When a zirconium-on-hafnium substitution in a sheet of SnGeHf2O6 (1 in every 6 substituted) is calculated with PBE0@PBE (remark: doubtful), the conduction band minimum below the vacuum level is 1.97 eV.
When the (010) face of Mg2CdO3 (Immm, no. 71) (t_film = 8.9 Å) is calculated with PBE, the conduction band minimum below the vacuum level is 3.06 eV.
When the (110) surface of zinc-blende GaP (F-43m) (5.8 Å film) is calculated with PBE, the conduction band minimum below the vacuum level is 4.89 eV. In experiments on it, the electron affinity is 3.45 eV (single crystal, (110) face, cleaved surface, approximate preliminary value, photoemission).
When a 2D slab of AsSbSe2Te (R3m, no. 160) (3L) is calculated with PBE+D3(BJ) (remark: doubtful), the conduction band minimum below the vacuum level is 4.91 eV.
We ran rSCAN on the (001) face of MgHf2O5 (Cmcm, no. 63) (t_film = 15.5 Å) and found that its conduction band minimum below the vacuum level is 1.54 eV.
We ran MS2 on the (001) face of caesium triiodide (CsI3) (Pnma, no. 62) (t_film = 10.5 Å) and found that its conduction band minimum below the vacuum level is 4.00 eV.
We ran LDA on a 2D slab of α-germanium monoselenide (1 ML) and found that its conduction band minimum below the vacuum level is 3.78 eV. In the lab, GeSe (Pnma) shows an electron affinity of 4.27 eV (ionisation energy less the band gap).
When the (100) surface of GeSiO4 (Pmn21) (5.6 Å film) is calculated with LDA, the conduction band minimum below the vacuum level is 5.62 eV.